DFT results

compound  symmetry  system  theory  remark  result  experiment
SrMgCu2Zn2  No. 164  -  LDA  without LO-TO splitting  highest phonon wavenumber at q = 0 (without LO–TO splitting) 290 cm⁻¹  -
In4AlAsP4  No. 160  -  r2SCANh+SOC  -  calculated smallest valence-to-conduction band gap at the same k-point 1.325 eV  -
Ba2FeSbO6  No. 225  -  PET-OMat-S (machine-learned potential)  not the ground state  bulk modulus B_0 135 GPa  -
NaKInGaF6  No. 216  -  PBEsol  -  G_H 14.66 GPa; modulus of elasticity (Hill average) 39.95 GPa; highest zone-center phonon frequency of the computed cell 525.5 cm⁻¹; isotropic Poisson ratio (VRH) 0.362; isotropic aggregate V_P 4.050 km/s; isotropic aggregate V_S 1.882 km/s  -
ScInAlN3  No. 156  ε_biax = +2% in the (0001) plane  HSE06  -  calculated energy gap 2.92 eV  -
Na3Ba2CaP2As  No. 38  lattice parameters set to Na3Ba2CaP2Sb values  MGGAC  -  calculated smallest valence-to-conduction band gap at the same k-point 1.928 eV  -
TiPt2  Immm  -  PBEsol  -  ΔE_f -0.90 eV per atom  -
ordered Sn0.6Si0.3Ge0.1  No. 160  at a pressure of 4.5 GPa  r2SCAN  -  lowest q = 0 optical phonon frequency ν_opt (minus sign if imaginary) 28.38 cm⁻¹  -
In2Ga4As3Sb3  No. 156  -  r2SCANh  -  calculated smallest valence-to-conduction band gap at the same k-point 0.379 eV  -
SrAuBi  I41md  -  r2SCAN+D3(BJ)  -  volume per atom 30.3 Å3/atom  SrAuBi (P63/mmc): volume = 28.80 Å³/atom (diffraction)
MgCd2S2Te  No. 44  -  HSE06  -  calculated energy gap 2.03 eV  -
CaTi2Ir2  No. 139  -  r2SCAN-L  -  density of states N(E) averaged over approximately E_F ± 0.2 eV 0.830 states/eV per atom  -
Ta3Mn  P4/mmm  -  PET-OMAD-S (machine-learned potential)  -  volume per atom 15.8 Å3/atom  -
Fe2PtPd  No. 123  -  PBEsol  -  C12 179.1 GPa; C13 170.4 GPa; C33 318.0 GPa; C44 127.3 GPa; highest spin moment of any atom 2.925 Bohr magnetons; isotropic Poisson ratio (VRH) 0.300  -
Cd2HgZnTe4  No. 6  -  r2SCAN  -  ΔE_f -0.46 eV per atom  -
double perovskite Ba2ScTaO6  -  -  HSE06  -  calculated smallest valence-to-conduction band gap at the same k-point 4.696 eV  band gap = 4.66 eV (powder, diffuse reflectance)
In3Sn  No. 221  -  N12-SX  -  average Fermi velocity 13.28 10⁵ m/s  -
In2Al2N3Sb  No. 5  -  r2SCAN  -  average nearest-neighbor distance at the 4-coordinate Sb site 2.593 Å  -
CdIn2Te2Se2  C2  -  r2SCAN  -  ΔE_f -0.61 eV per atom  -
CaGa4  No. 139  -  r2SCAN+D3(BJ)  -  volume per atom 19.7 Å3/atom  -
Ca2PdCuAl4  No. 38  -  r2SCAN  -  crystal density 3.797 g/cm³; mean NN distance 2.615 Å; lattice constant a 7.185 Å; lattice parameter b 4.152 Å; c-axis lattice parameter 10.50 Å; average nearest-neighbor distance at the 17-coordinate Ca site 3.397 Å  -
AgSbS  No. 12  at a pressure of 3 GPa  HSEsol  -  calculated smallest valence-to-conduction band gap at the same k-point 0.849 eV  -
CsAgSnCl6  No. 149  -  LDA  doubtful  directional harmonic mean hole mass ⟨1/m_h*⟩⁻¹ 4.418 m₀  -
La2Ru2GeSi  No. 99  -  PET-OMAD-S (machine-learned potential)  -  ΔE_f -0.79 eV per atom  -